Compound & Space group & observed & Method & Cell volume per atom [Å³ per atom] \\
\hline
RbKB$_2$Br$_8$ & R$\bar{3}$ & - & r²SCAN+rVV10 & 30.4 \\
AgBiCr$_2$O$_8$ & I$\bar{4}$ & volume = 12.94 Å³/atom (diffraction) & r2SCAN & 12.4 \\
TiHSeCl & R3m & - & r²SCAN+rVV10 & 15.7 \\
WFeRhPt & I-4m2 & - & r2SCAN & 14.1 \\
Sr4LaMn5O15 & P-1 & - & r²SCAN+U & 11.2 \\
monoclinic Li4ZrIrO6 & C2 & - & r2SCAN & 9.5 \\
6H perovskite NaBa$_3$Os$_2$O$_9$ & - & volume = 14.35 Å³/atom (293 K, diffraction) & r2SCAN & 14.3 \\
YMg4Cu2 & Cmmm & - & r2SCAN & 20.3 \\
TiPd$_4$Zn$_3$ & I4/mmm & - & r2SCAN & 14.3 \\
Cs2Rb2PuO6 & C2/m & - & r2SCAN & 23.3 \\
YPd$_2$Bi & Pmmn & - & r2SCAN & 20.5 \\
C$_{14}$H$_{10}$N$_2$NiO$_4$S$_4$ & P$\bar{1}$ & volume = 11.36 Å³/atom (150 K, diffraction) & r²SCAN+rVV10 & 10.9 \\
Hg$_3$H$_2$As$_2$O$_8$ & C2/c & - & r²SCAN+rVV10 & 13.3 \\
Ra$_2$AcRuO$_6$ & C2/m & - & r2SCAN & 16.8 \\
Ni$_3$InAs & Pmmn & - & r2SCAN & 13.7 \\
TaRuRhIr & Pmmm & - & r2SCAN & 14.6 \\